DFT results

orthorhombic Fe5Al6 in Immm, no. 71, (100) facet, outermost layer Fe5Al6, subsurface Fe5Al6
functional: DFT (r2SCAN)
shift of the outer Al atoms toward the vacuum, relative to the slab midplane: 0.12 Å

hexagonal GdZnIn in P63/mmc, no. 194, (10-10) facet, outermost layer ZnIn, subsurface 2 Gd
functional: DFT (r2SCAN)
vacuum work function: 4.54 eV

tetragonal LaZn2Al2 in I4/mmm, no. 139, (101) facet, outermost layer half a layer of La, subsurface Al
functional: DFT (r2SCAN)
vacuum work function: 3.09 eV

La3Ni2O7 in Cmcm
functional: r2SCAN+U
magnetic moment on the nickel atom: 1.43 μB
measured: ordered moment 0.66 μB (powder, for Ni, 4 K, muon spin rotation)